At the DFT-PBE level, Hf1 O6 Sr2 Zr1 (Amm2, no. 38) (remark: without LO-TO splitting) shows a highest Γ-point phonon frequency of 759 cm^-1. At the rigid-ion Morse (force field) level, O4 Si1 Sn1 (Ima2, no. 46) (remark: without LO-TO splitting) shows a highest Γ-point phonon frequency of 999 cm^-1. According to DFT (LDA), Sb2Te3 (R-3m) (remark: without LO-TO splitting) has a highest Γ-point phonon frequency of 168 cm^-1. Experimentally, Sb2Te3 (R-3m) has a highest zone-centre phonon of 166.4 cm⁻¹ (Raman). According to PET-OMAD-S (machine-learned potential), Ga1 N3 Y2 (P3m1, no. 156) (remark: without LO-TO splitting) has a highest Γ-point phonon frequency of 632 cm^-1. At the SevenNet-l3i5 (machine-learned potential) level, Al2 In1 N5 Sc2 (Immm, no. 71) (remark: without LO-TO splitting) shows a highest Γ-point phonon frequency of 707 cm^-1. According to DFT-PBEsol, Si1 Ti1 (Cmmm, no. 65) (uniaxial ε_[001] = +1.6%, ε$_{⊥}$ = 0) (remark: without LO-TO splitting) has a highest Γ-point phonon frequency of 347 cm^-1. At the MACE-MPA-0 (machine-learned potential) level, Gd1 La1 O8 V2 (I$\bar{4}$m2, no. 119) (remark: without LO-TO splitting) shows a highest Γ-point phonon frequency of 852 cm^-1. At the PBE+D3(BJ) level, WMoS2Se2 (P-6m2) (+1% biaxial strain in the (0001) plane, other dimensions held) (remark: without LO-TO splitting) shows a highest Γ-point phonon frequency of 419 cm^-1. According to MACE-MPA-0 (machine-learned potential), Co2 Fe5 Ni3 (P4/mmm, no. 123) (remark: without LO-TO splitting) has a highest Γ-point phonon frequency of 237 cm^-1. At the DFT-PBE level, Al1 Zn1 (R$\bar{3}$m, no. 166) (biaxially strained by +3% in the (0001) plane) (remark: without LO-TO splitting) shows a highest Γ-point phonon frequency of 274 cm^-1. According to SevenNet-l3i5 (machine-learned potential), cubic SbK$_{3}$ (remark: without LO-TO splitting) has a highest Γ-point phonon frequency of 117 cm^-1. According to PBE+D3(BJ), 6H-CdI$_{2}$ (P$\bar{3}$m1, no. 164) (under biaxial strain of +3% in the (0001) plane, other dimensions fixed) (remark: without LO-TO splitting) has a highest Γ-point phonon frequency of 135 cm^-1. According to PW91, H3 I1 Li4 O3 (P2$_{1}$/m, no. 11) (remark: without LO-TO splitting) has a highest Γ-point phonon frequency of 3508 cm^-1. At the MACE-MPA-0 (machine-learned potential) level, SiGe (Ama2) (+1% uniaxial strain along [010]) (remark: without LO-TO splitting) shows a highest Γ-point phonon frequency of 394 cm^-1. Measurements on Si0.5Ge0.5 (diamond-type random alloy, Fd-3m) find a highest zone-centre phonon of 490 cm⁻¹ (film, 300 K, Raman scattering). According to PBE+D3(BJ), As1 Br1 Mo1 (R3m, no. 160) (pressure: 0.5 GPa) (remark: without LO-TO splitting) has a highest Γ-point phonon frequency of 309 cm^-1. According to DFT-PBE, Al2 Nb1 Ru4 Ti1 (R$\bar{3}$m, no. 166) (remark: without LO-TO splitting) has a highest Γ-point phonon frequency of 310 cm^-1.